{"formula": "trigonal CV₂", "sg": "#164", "xc": "DFT-PBE", "average volume per atom [Å3/atom]": 10.9, "measured": "CV2 (Pbcn): volume = 10.99 Å³/atom (diffraction)"}
{"formula": "rock-salt ZrN", "sg": "Fm-3m", "case": "+2.4% biaxial strain in the (001) plane", "xc": "AM05", "remark": "without LO-TO splitting", "highest Γ-point phonon frequency [cm⁻¹]": 515}
{"formula": "Fe2CoPd", "sg": "P4/mmm", "xc": "DFT-PBE", "net magnetic moment μ [Bohr magnetons per atom]": 1.88}
{"formula": "SiC", "sg": "Pmma", "xc": "GFN1-xTB (tight binding)", "remark": "doubtful: it relaxed to a cell whose proportions differ from the given one's by over 8%; without LO-TO splitting", "highest Γ-point phonon frequency [cm⁻¹]": 1038, "measured": "SiC (3-layer polytype, F-43m): highest zone-centre phonon = 795 cm⁻¹ (Raman)"}
{"formula": "orthorhombic CoAuSi₂", "sg": "#31", "xc": "PW91", "electronic density of states near the Fermi level (within about 0.2 eV) [states/eV per atom]": 0.374}
{"formula": "orthorhombic TaNbC₂", "sg": "#59", "xc": "SevenNet-l3i5 (machine-learned potential)", "compression modulus [GPa]": 311}
{"formula": "monoclinic CuSbBr₄", "sg": "#10", "xc": "vdW-DF2", "remark": "doubtful", "hole effective mass (harmonic mean over directions) [m_0]": 1.503}
{"formula": "monoclinic AsGaB₂N₄", "sg": "#6", "xc": "DFT (LDA)", "electronic density of states near the Fermi level (within about 0.2 eV) [states/eV per atom]": 0.031}